First-principles data

Within DD-r2SCANH with spin-orbit coupling, ilmenite-type calcium metaplumbate is found to have a calculated band gap of 3.65 eV.
hexagonal BiHg3Se4I in No. 186 was studied in r²SCAN, where its calculated band gap equals 1.61 eV.
Within r2SCAN+rVV10, trigonal CoAlCrBSe6 in No. 143 is found to have a calculated band gap of 0.00 eV.
In experiments on AgCuS (room-temperature orthorhombic (beta), Cmc21), the band gap is 0.9 eV (optical diffuse reflectance). Within r2SCAN+rVV10, orthorhombic copper silver sulfide in No. 63 is found to have a calculated band gap of 0.47 eV.
BiGa2O5 in Pc was studied in HSE06+D3, where its calculated band gap equals 1.08 eV.
Within HSE06+D3, trigonal CBi2 in No. 164 is found to have a calculated band gap of 0.00 eV.
tetragonal FeNb15O11 in No. 123 was studied in r²SCAN, where its calculated band gap equals 0.00 eV.
SrMn2P2 in Pnma was studied in r2SCAN+rVV10, where its calculated band gap equals 0.86 eV.
Within r2SCAN+rVV10, triclinic LiHg6Os7O24 in No. 2 is found to have a calculated band gap of 0.00 eV.
monoclinic Cs4NaInSn3 in No. 9 was studied in HSE06, where its calculated band gap equals 1.03 eV.
Within DD-r2SCANH with spin-orbit coupling, orthorhombic LiPaUO6 in No. 60 is found to have a calculated band gap of 3.40 eV.
orthorhombic La2MnN4 in No. 62 was studied in r²SCAN, where its calculated band gap equals 0.00 eV.